| Compound | Space group | System | measured | Theory | Remark | Result |
|---|---|---|---|---|---|---|
| cubic Rb2KScH6(110) surface | No. 225 | 6.5 Å thin film | - | PBEsol | doubtful: it includes the strain energy of another functional's geometry | surface energy per unit area 0.25 J m-2 |
| trigonal InGaAl2O6(10-10) surface | No. 164 | 8.2 Å thin film | - | HSE06@PBE | - | computed energy gap 3.32 eV |
| trigonal Sn3STe2 | No. 164 | - | - | PBEsol | doubtful | elastic constant C44 49.85 GPa; ν (Hill average) 0.252; aggregate compressional wave velocity V_P 3.811 km s⁻¹; polycrystalline transverse sound velocity 2.195 km s⁻¹; Debye temperature from elastic wave velocities 237.9 K |
| hexagonal BAs | No. 194 | 2D sheet, 2-layer slab | - | r2SCAN | - | VBM depth below vacuum 5.19 eV |
| monoclinic W2Mo2SeTe7 | No. 6 | neutral Te vacancy (VTe) (site 6 of 7), 24-atom supercell, elemental reference states | - | PET-OMat-S (machine-learned potential) | doubtful: it includes the strain energy of another functional's geometry | ΔE_f 1.63 eV |
| trigonal Cd6S3TeSe2 | No. 157 | - | - | PBE | - | ΔE_f -0.59 eV/atom |
| PtO | P42/mmc | Cu substituting for Pt, 1 in 16 | - | SevenNet-0 (machine-learned potential) | - | substitutional energy -1.15 eV |
| PbO | P4/nmm | sheet, 2 layers | - | r2SCAN+rVV10 | - | electron affinity (EA) 2.22 eV |
| orthorhombic Sc2InN3 | No. 47 | - | - | r2SCAN | doubtful: it includes the strain energy of another functional's geometry | ΔE_f -1.42 eV/atom |
| CuBiOTe | P4/nmm | - | - | PBE | - | cell volume per atom 20.1 Å^3/atom |
| Ba2ZrRuO6 | P4/mmm | Sr substituting for Ba, 1 in 8 | - | r2SCAN | - | density of electronic states g(E) within roughly 0.4 eV on either side of the Fermi level 0.200 states/eV per atom; spin polarisation near the Fermi level -75.94 %; total spin magnetic moment of the cell 8.411 μ_B; largest atomic spin magnetic moment 1.171 μ_B |
| tetragonal HfZr2N3 | No. 139 | neutral Hf vacancy (VHf), 30-atom supercell | - | PBE | - | density of electronic states g(E) within roughly 0.4 eV on either side of the Fermi level 0.264 states/eV per atom |
| monoclinic CdZnSe2(010) surface | No. 8 | 8.3 Å thin film | bulk CdZnSe2 (alloy, F-43m): band gap 2.1 eV (experimental value quoted from Adachi's 2009 compilation) | HSE06 | - | computed energy gap 2.77 eV |
| rhombohedral PtCuAl4 | No. 166 | Si incorporated on the Al sublattice (SiAl) (10-fold site), 1-in-16 replacement | - | PBEsol | - | length of lattice vector a 4.097 Å; cell parameter along the c axis 20.14 Å; doped-site bond distance d_avg, averaged over the 10 nearest neighbours 2.716 Å; change in cell volume per atom -0.757 % |
| orthorhombic TiGeO4(010) surface | No. 65 | 6.4 Å thin film | - | WC | - | computed minimum direct energy gap 1.757 eV |
| rhombohedral Sn2GeSi(11-20) surface | No. 160 | H-passivated thin film, t = 4.3 Å | - | HSE06 | - | electron affinity (EA) 2.90 eV |
| orthorhombic NaPdPSe4 | No. 69 | neutral P antisite on the Pd site (PPd), 28-atom supercell, elemental reference states | - | PBE | doubtful: it includes the strain energy of another functional's geometry | ΔE_f 1.57 eV |
| rhombohedral KLuS2(11-20) surface | No. 166 | 6.0 Å thin film | - | r2SCAN | - | electron affinity (EA) 2.17 eV |
| orthorhombic ScTaH2 | No. 47 | Bi incorporated on the Sc sublattice (BiSc), -0.75% equibiaxial strain parallel to (001), a {001} plane of the underlying tetragonal lattice, Bi doping level 25% | - | r2SCAN | - | density of electronic states g(E) within roughly 0.4 eV on either side of the Fermi level 0.429 states/eV per atom |
| β-Y2Si2O7(110) surface | - | 10.8 Å thin film | - | PBE0@PBE | - | VBM depth below vacuum 8.03 eV |
| monoclinic HfZr2TiSi4 | No. 6 | neutral Zr antisite on the Ti site (ZrTi), 32-atom supercell | - | PBEsol | - | density of electronic states g(E) within roughly 0.4 eV on either side of the Fermi level 0.320 states/eV per atom |
| SiGe | P1 | - | Si0.5Ge0.5 (alloy, amorphous): optical gap 1.45 eV (film, hydrogenated a-Si,Ge:H, about 50 at.% Ge, glow discharge, Tauc plot) | PBE0@PBE | - | computed width of the largest electronic gap close to E_F 1.630 eV; computed energy separation between the highest filled and lowest empty states 1.630 eV |
| monoclinic Ga4Al2As5N | No. 6 | Ge incorporated on the Ga sublattice (GeGa) (site 2 of 4), 1-in-8 replacement | - | r2SCAN | - | length of lattice vector a 6.702 Å; lattice constant b 3.872 Å; cell parameter along the c axis 9.435 Å; doped-site bond distance d_avg, averaged over the 4 nearest neighbours 2.427 Å; change in cell volume per atom 0.464 % |
| rhombohedral Cr2Se3 | R-3 | - | ordered moment 2.6 μB (for Cr, 6.5 K, quoted from the magnetic structure study of Adachi et al.) | PBEsol | - | density of electronic states g(E) within roughly 0.4 eV on either side of the Fermi level 0.312 states/eV per atom; spin polarisation near the Fermi level 87.96 %; largest atomic spin magnetic moment 2.893 μ_B |
| orthorhombic MnSnH3 | No. 63 | 2D sheet, 2-layer slab | - | LDA | doubtful | E_vac − E_F 4.39 eV |
| trigonal GeSi3C3Sn | No. 156 | N incorporated on the C sublattice (NC) (next to 3 Si and 1 Sn), with 16.7% nitrogen | - | r2SCAN+D3(BJ) | - | density of electronic states g(E) within roughly 0.4 eV on either side of the Fermi level 0.157 states/eV per atom |
| rhombohedral La2YScO6 | No. 146 | - | - | SevenNet-l3i5+D3(BJ) (machine-learned potential) | - | bulk modulus B 122 GPa |
| Ga4N3As | P3m1 | Si substituting for As, 1 in 4 | - | LAK | - | density of electronic states g(E) within roughly 0.4 eV on either side of the Fermi level 0.068 states/eV per atom |
| tetragonal LaScTaNbO8 | No. 82 | - | - | PBE | doubtful: it includes the strain energy of another functional's geometry | formation energy referenced to the I-4 phases of LaScTa2O8 and LaScNb2O8 -1.126 meV atom⁻¹ |
| hexagonal CaHgGeSb2 | No. 187 | Sc incorporated on the Ca sublattice (ScCa), 1-in-6 replacement | - | LDA | - | density of electronic states g(E) within roughly 0.4 eV on either side of the Fermi level 0.473 states/eV per atom |
| orthorhombic MgZnHgTe3(100) surface | No. 44 | 4.5 Å thin film | - | PBEsol | - | nearest-neighbor distance averaged over all atoms 2.655 Å; geometric slab thickness excluding atomic radii 3.055 Å; shortest interatomic distance 2.563 Å |
| FeRh | - | slab cut parallel to the (110) plane, ~8 Å thick, outermost Fe replaced by Mg | - | PBEsol | - | density of electronic states g(E) within roughly 0.2 eV on either side of the Fermi level 0.759 states/eV per atom; spin polarisation near the Fermi level -11.81 %; largest atomic spin magnetic moment 3.023 μ_B |